{"compound": "NbW₅Mo", "space_group": "Fmm2, #42", "system": "-1% (010) biaxial strain", "method": "DFT (PBEsol)", "theoretical bandgap [eV]": 0.00}
{"compound": "WTiCSi", "space_group": "R3m, #160", "method": "PET-MAD-S 1.6 (machine-learned potential)", "c44 [GPa]": 109.6, "νH": 0.292, "polycrystalline longitudinal sound velocity [km s⁻¹]": 6.112, "polycrystalline shear wave velocity [km s⁻¹]": 3.312, "Debye temperature ΘD from the average sound velocity [K]": 469.5}
{"compound": "Sr4In2Ag6Sn3Ge5", "space_group": "Fmm2", "method": "r²SCAN+SOC", "remark": "doubtful: it includes the strain energy of another functional's geometry", "formation energy per atom [eV per atom]": -0.35}
{"compound": "OsTeSe", "space_group": "P2/m, #10", "method": "optB88-vdW", "theoretical bandgap [eV]": 0.00}
{"compound": "Sr₃MnN₃", "space_group": "Cmcm, #63", "method": "r2SCAN meta-GGA", "CBM effective mass [mₑ]": 0.90}
{"compound": "LaAuSi", "space_group": "P63mc", "method": "DFT (PBEsol)", "remark": "without LO-TO splitting", "maximum zone-center phonon frequency (no LO-TO splitting) [1/cm]": 288}
{"compound": "Nb₇Co", "space_group": "Im3̄m, #229", "method": "HSE06 hybrid DFT", "formation energy per atom [eV per atom]": -0.02}
{"compound": "K₂ScH₅", "space_group": "P4/mmm, #123", "method": "DFT (PBEsol)", "lowest optical phonon frequency at Γ (imaginary shown as negative) [1/cm]": -185.7}
{"compound": "Sr₂CuCrO₃S", "space_group": "Pmmn, #59", "system": "AFM ↑↓↑↓", "method": "PBEsol+U", "magnetization M [μB/atom]": 0.00}
{"compound": "C4Cl6Ge2O4Ru", "space_group": "P21/c", "system": "at 2 GPa", "method": "r²SCAN+rVV10", "theoretical lowest direct band-gap energy E_dir [eV]": 3.571}
{"compound": "CuAuLi₈", "space_group": "I4₁/a, #88", "system": "-0.5% (001) biaxial strain", "method": "r2SCAN meta-GGA", "average volume per atom [Å3/atom]": 15.9}
{"compound": "In₂Cu₃SnSb₃", "space_group": "Cm, #8", "system": "uniaxial strain ε = +3% along [010]", "method": "r2SCAN meta-GGA", "a [Å]": 14.51, "lattice constant b [Å]": 4.612, "lattice parameter c [Å]": 6.479, "density ρ [g/cc]": 7.439, "average nearest-neighbor distance ⟨dNN⟩ [Å]": 2.716, "min. Cu–1NN distance [Å]": 2.688}
{"compound": "AuIn", "space_group": "Pnma, #62", "system": "uniaxial strain ε = +3.6% along [100]", "method": "DFT (PBEsol)", "average volume per atom [Å3/atom]": 20.8}
{"compound": "CsPbSiO₃F", "space_group": "P6̄m2, #187", "method": "SevenNet-0+D3(BJ) (machine-learned potential)", "average volume per atom [Å3/atom]": 20.6}
{"compound": "BaLiSi", "space_group": "P63/mmc", "method": "DFT-LDA", "theoretical bandgap [eV]": 0.00}
{"compound": "HfVSn3S10", "space_group": "P3m1", "method": "DFT-LDA", "theoretical bandgap [eV]": 0.00}
{"compound": "iron(II) bromide", "space_group": "C2/m, #12", "method": "rVV10", "remark": "not the ground state", "density of states within about 0.4 eV of the Fermi energy [states/eV per atom]": 0.842, "Hill shear modulus [GPa]": 12.41, "Hill-averaged Young's modulus [GPa]": 32.18, "maximum atom-resolved spin moment [μB]": 3.465, "νH": 0.296, "experimental value": "FeBr2 (P-3m1): ordered moment = 3.9 μB (for Fe)"}
{"compound": "CsMgBiBr₆", "space_group": "P3̄1c, #163", "method": "DD-RSH-CAM", "theoretical lowest direct band-gap energy E_dir [eV]": 5.834}
{"compound": "Pb2LiCuS2F2", "space_group": "P-4m2", "system": "-2.4% biaxial strain in the (001) plane", "method": "HSE06 hybrid DFT", "average volume per atom [Å3/atom]": 17.0}
{"compound": "Nb₃Ru₅Ni₄", "space_group": "Pmmm, #47", "system": "-2% (100) biaxial strain", "method": "DFT (PBEsol)", "average volume per atom [Å3/atom]": 13.0}
{"compound": "ScTi3Bi2P2", "space_group": "P3m1", "method": "r2SCAN meta-GGA", "formation energy per atom [eV per atom]": -0.93}
{"compound": "Ti₂Fe₂Ir₂SnAl", "space_group": "P4̄m2, #115", "system": "uniaxial strain ε = -3% along [110]", "method": "HSE06 hybrid DFT", "theoretical bandgap [eV]": 0.00}
{"compound": "C₁₄H₈Se₂", "space_group": "P2₁/c, #14", "system": "at the lattice parameters of C₁₄H₈S₂", "method": "r²SCAN+D3(BJ)", "harmonic average of the effective mass of holes over crystal directions [mₑ]": 4.225, "Hill shear modulus [GPa]": 7.12, "Hill-averaged Young's modulus [GPa]": 18.81, "νH": 0.322}
{"compound": "B8 beryllium telluride", "method": "GFN1-xTB (tight binding)", "average volume per atom [Å3/atom]": 17.8}